cobalt silver boride Co$_3$Ag$_2$B$_2$ [No. 55]; GGA-PBE; maximum local spin moment 0.000 Bohr magnetons
lithium nickel manganese oxide Li$_2$NiMn$_3$O$_8$ [No. 166], (0001) biaxial strain, ε = -0.5%; HSE (remark: not the ground state); maximum local spin moment 2.686 Bohr magnetons; vs lab value: unstrained LiNi0.5Mn1.5O4 (cation-ordered cubic spinel, P4332): ordered moment = 2.8 μB (for Mn, 5 K, neutron powder diffraction)